First-principles data

crystal  space group  system  functional  remark  theoretical band gap [eV]  measured
In3PAs2(0 1 0) slab  No. 44  12.8 Å thick layer  PW91  -  0.81  bulk In3PAs2 (alloy, F-43m): band gap 0.7 eV (0 K, transmission edge and photoluminescence)
SrAlGe(11-20) slab  No. 187  8.7 Å thick layer  DFT (PBE)  -  0.00  bulk SrAlGe (P-6m2): band gap 0 eV (a metal, no gap)
MnZnS2(11-20) slab  No. 156  7.7 Å thick layer  DFT (PBEsol)  not the ground state  0.44  -
CuNiTe2  P-3m1  (10-10) surface, 10.8 Å film  DFT (PBE)  -  0.00  -
WMoS3Se  No. 6  atomically thin sheet, 2 monolayers  PBE+D3(BJ)  -  1.19  -
chromatite (calcium chromate)  -  (1 1 0) surface, 5.2 Å thick layer  DFT (PBE)  doubtful  2.55  -
VMoCo2Si2(1 0 0) slab  No. 31  7.1 Å thick layer  DFT (PBEsol)  -  0.00  -
NaNb2O5  No. 65  -  DFT (PBE)  -  0.00  -
GaAl2Sb3(11-20) slab  No. 156  8.7 Å thick layer  r2SCAN meta-GGA  -  0.87  -
strontium gallium tantalate(1 0 0) slab  No. 87  5.5 Å thick layer  HSE03  -  4.45  -
GeSb2SeTe3  -  atomically thin sheet  HSE06 hybrid DFT  -  0.43  -
CsSbWO6  No. 74  -  r2SCAN meta-GGA  -  3.24  -
Ga6P2As3Sb  Cm  -  GW (G0W0@PBE)  -  0.90  -
ScVSi2(1 0 0) slab  No. 31  7.2 Å thick layer  HSE06 hybrid DFT  -  0.00  -
InGaSe2  No. 156  atomically thin sheet, 2 monolayers  PBEsol+D3(BJ)  -  1.00  -
Li4Cl3Br  C2/m  (010) surface, 9.1 Å film  DFT (PBE)  -  4.74  -